AuV5 (space group Cmmm); DFT-PBEsol; bulk modulus 203 GPa
CoGaIr2 (space group P4/mmm); DFT-PBEsol (remark: not the ground state); calculated energy band gap 0.00 eV
Mg3N6W2 (space group I4/mmm); hybrid DFT (HSE06); V/N 12.0 Å³ per atom
Hg2MgTe4Zn (space group P3m1); RS-DDH; calculated energy band gap 0.75 eV
C3Mg2 (space group C2/m), ε_[001] = +1.2%, uniaxial; r²SCAN+D4; V/N 10.8 Å³ per atom
Bi2GeO5 (space group Cmc2_1); PET-MAD-S 1.6 (machine-learned potential); V/N 14.7 Å³ per atom [measured: volume 14.46 Å³/atom (diffraction)]
Al2C2Ca (space group P-3m1); hybrid DFT (HSE06); calculated energy band gap 1.61 eV
L12 Al3Zr (space group Pm-3m), under 3 GPa; hybrid DFT (HSE06); calculated energy band gap 0.00 eV [measured: Al3Zr (tetragonal, I4/mmm) at ambient pressure: band gap 0 eV (a metal, no gap)]
Ir5Ni (space group P4/mmm), biaxial ε∥ = +2%, (110) plane; SevenNet-0 (machine-learned potential); strain energy per atom 6.667 meV/atom; average in-plane stress (tensile positive) 3.684 GPa
Ge3Ti2Zn (space group Amm2), biaxial ε∥ = +2%, (100) plane; PET-OMAD-S (machine-learned potential); lowest Γ-point phonon frequency excluding acoustic modes (imaginary reported as negative) 77.36 cm^-1
NbV2Pd3 (space group P4/mmm); DFT-PBEsol; DOS near EF (about ±0.2 eV) 0.882 states/eV per atom; G_VRH 97.26 GPa; isotropic Young's modulus in the Voigt–Reuss–Hill (VRH) scheme 254.0 GPa; second-order elastic constant C11 422.3 GPa; second-order elastic constant C12 80.87 GPa; second-order elastic constant C13 149.3 GPa
CrB-type SiY, ε_[100] = +1.6%, uniaxial; DFT (r2SCAN) (remark: without LO-TO splitting); top zone-centre optical mode 340 cm^-1
YPt2Al3 (space group P6/mmm); PET-OMAD-S (machine-learned potential); bulk modulus 127 GPa
CdMg2Se4Zn (space group Cm), biaxial ε∥ = +1%, (010) plane; DFT-PBEsol; V/N 25.9 Å³ per atom
O4ScTa (space group C2/c); AM05; calculated energy band gap 3.66 eV
GeSi7 (space group R3); PET-OMat-S (machine-learned potential); V/N 18.8 Å³ per atom